Sc4CSe3 in R-3m
functional: r2SCAN meta-GGA
average volume per atom: 18.3 Å^3/atom

Ba2PbTeO6 in C2/m
functional: HSE06 hybrid DFT
average volume per atom: 16.2 Å^3/atom

ScHf4N4 in I4/m
functional: r2SCAN meta-GGA
average volume per atom: 12.9 Å^3/atom

Zr (zirconium) in P-6m2, spin-unpolarized
functional: r2SCAN meta-GGA
average volume per atom: 23.9 Å^3/atom
measured: Zr (Im-3m): volume = 23.72 Å³/atom (diffraction)

Y3Zn2Al3 in Cmcm
functional: r2SCAN meta-GGA
average volume per atom: 21.5 Å^3/atom

zinc-blende BeSe in F-43m
functional: r2SCAN+rVV10
average volume per atom: 17.1 Å^3/atom

GdNiSb2 in P4/nmm
functional: r2SCAN meta-GGA
average volume per atom: 22.6 Å^3/atom

SrAg2SiS4 in I-42m
functional: r2SCAN+rVV10
average volume per atom: 21.5 Å^3/atom

CaLaN4 in P4/mmm
functional: r2SCAN+rVV10
average volume per atom: 13.7 Å^3/atom

InSiTe3 in P-31m
functional: r2SCAN+rVV10
average volume per atom: 31.4 Å^3/atom

GdPdCu4 in F-43m
functional: r2SCAN meta-GGA
average volume per atom: 14.5 Å^3/atom

Y2AgSe in Cmcm
functional: r2SCAN meta-GGA
average volume per atom: 24.5 Å^3/atom

Ni5Se8 in F-43m
functional: r2SCAN+rVV10
average volume per atom: 18.3 Å^3/atom

Bi2SbSe3 in P-3m1
functional: r2SCAN meta-GGA
average volume per atom: 30.9 Å^3/atom

Mg2CdTe3 in Cmc21
functional: r2SCAN+rVV10
average volume per atom: 33.8 Å^3/atom

CuNi7Ta16O48 in P-1
functional: HSE06 hybrid DFT
average volume per atom: 11.3 Å^3/atom